Ge3Ga3Sb3SeS2 in P31m, +2% uniaxial strain along [11-20], other dimensions held by HISS -> calculated VBM–CBM gap 1.05 eV
Nb2V3Fe in #166 by SCAN -> calculated VBM–CBM gap 0.00 eV
LaNi2Ga in R-3m, on the lattice of LaNi2Si by DFT-HSE06 -> calculated VBM–CBM gap 0.00 eV
Rb2SeCl4Br2 in I4/mmm by DFT-r2SCAN -> calculated VBM–CBM gap 2.24 eV
KCuO in #139 by rVV10+U -> calculated VBM–CBM gap 1.66 eV
NiAs-type AlAs by DFT-PBEsol -> calculated VBM–CBM gap 0.00 eV; vs measured: AlAs (phase not stated): band gap = 2.2 eV (at 0 or 4 K)
Zn2MgO3 in P-3m1 by DFT-PBEsol -> calculated VBM–CBM gap 1.90 eV; vs measured: Zn2MgO3 (alloy, P63mc): band gap = 3.99 eV (film, optical transmission)
Ca2CuN2 in #12 by DFT-r2SCAN -> calculated VBM–CBM gap 0.35 eV
MnCoNi10 in #12 by HSEsol -> calculated VBM–CBM gap 0.00 eV
Al6P5As in C222, at 3 GPa by DD-RSH-CAM -> calculated VBM–CBM gap 2.18 eV
MgTe in #166 by r2SCAN+D4 -> calculated VBM–CBM gap 2.59 eV; vs measured: MgTe (phase not stated): band gap = 3.49 eV
LiZn2GaS4 in #121, under 5 GPa by DFT-PBEsol -> calculated VBM–CBM gap 2.80 eV
Al3NPAs in #156, under biaxial strain of +1% in the (11-20) plane by DFT (LDA) -> calculated VBM–CBM gap 0.00 eV
GeSiN2O in #8, (001)-plane biaxial strain: +1.5%, cell clamped out of plane by PBE0 -> calculated VBM–CBM gap 5.90 eV
B2NP in #115, under biaxial strain of -1.5% in the (110) plane by RS-DDH -> calculated VBM–CBM gap 1.87 eV
CrAu5 in #10 by BLYP (remark: not the ground state) -> calculated VBM–CBM gap 0.00 eV
GaAl2NAs2 in #44 by DFT-HSE06 (remark: doubtful) -> calculated VBM–CBM gap 0.36 eV
Na2AcScSe4 in P2/m by DD-RSH-CAM -> calculated VBM–CBM gap 3.07 eV
TiRuSi in #189, in the TiCoSi lattice by DFT (LDA) -> calculated VBM–CBM gap 0.00 eV
GaOCl in P21/m by HSE06+D3 (remark: doubtful: it relaxed to a cell whose proportions differ from the given one's by over 8%) -> calculated VBM–CBM gap 3.95 eV
In2SbBi in #115 by DFT-r2SCAN -> calculated VBM–CBM gap 0.00 eV
scheelite-type BiAsO4, under biaxial strain of -1.5% in the (110) plane by r2SCAN0 -> calculated VBM–CBM gap 5.38 eV
Na2AgAs in Cmcm, on the lattice of Na2AgSb by GW (G0W0 from r2SCAN) -> calculated VBM–CBM gap 1.17 eV
W3V in #123 by DFT-r2SCAN -> calculated VBM–CBM gap 0.00 eV